GdSc2ZnN (space group P4/mmm) by TM -> magnetic moment 1.5 μB per atom
Co2FeSi (space group P42/mmc) by r2SCAN -> magnetic moment 1.4 μB per atom; vs experiment: Co2FeSi (Fm-3m): saturation moment per atom 1.468 μB
Fe5Ga2Si (space group I4/mmm) by TASK -> magnetic moment 1.5 μB per atom
CrVF6 (space group R-3) by mBJ -> magnetic moment 0.6 μB per atom
MnPtNiGa (space group F-43m) by r2SCAN -> magnetic moment 1.1 μB per atom
Mn3Co2Ni7 (space group Pmmm), [100] axis strained uniaxially by -2.25% by PBEsol -> magnetic moment 1.1 μB per atom
KNdSe2 (space group R-3m) by MS1 (remark: not the ground state) -> magnetic moment 0.8 μB per atom
Fe2Co2Al (space group R-3m) by PBEsol+SOC -> magnetic moment 1.5 μB per atom